Calculated properties

Formula & Symmetry & Case & Theory & V/N [Å³ per atom] & measured \\
\hline
NiAlGe & F-43m & - & mBEEF & 14.3 & - \\
triclinic ZnInGaSe3Te & P1, #1 & ordered P1 structure with 100% unlike-atom pairs & PET-OMat-S (machine-learned potential) & 28.7 & - \\
W3Mo3Pt2 & P-4m2 & - & DFT (r2SCAN) & 15.5 & - \\
TiVB2 & Pmc21 & at 10 GPa & PET-OMAD-S (machine-learned potential) & 9.2 & - \\
orthorhombic bismuth orthoniobate & Cmcm, #63 & - & DFT-PBEsol & 17.5 & BiNbO4 (P-1): volume = 13.55 Å³/atom (diffraction) \\
hexagonal iron monosulfide & P63/mmc, #194 & - & vdW-DF2 & 13.7 & FeS (P-62c): volume = 15.08 Å³/atom (294 K, diffraction) \\
orthorhombic TiCo2B4 & Immm, #71 & - & DFT (r2SCAN) & 8.0 & - \\
orthorhombic PdFeCoNi & Pmmm, #47 & at 3 GPa & DFT-PBEsol & 11.5 & - \\
trigonal Ga5Al3TeSe7 & P3m1, #156 & biaxially strained by -0.75% in the (0001) plane & rev-vdW-DF2 & 25.4 & - \\
orthorhombic Lu3ZrAs4 & Cmmm, #65 & - & hybrid DFT (HSE06) & 22.1 & - \\
Sc2Pd9Ga & P4/mmm & - & DFT-PBEsol & 15.0 & - \\
cubic ordered Zr0.75Ti0.25O2 & P-43m, #215 & - & hybrid DFT (HSE06) & 10.8 & - \\